Calculated properties

β-manganese monoboride ((001) biaxial strain, ε = +4.5%) was studied in DFT (PBE), where its magnetization M equals 0.95 μB per atom. When unstrained MnB (Pnma) is measured, the saturation moment per atom is 0.92 μB (10 K, vibrating sample magnetometry).

Within TPSS, Ta2AsP (space group Imm2) (-1.5% biaxial strain in the (001) plane) is found to have an electronic DOS in a window of about ±0.2 eV centered on the Fermi energy of 0.132 states/eV per atom.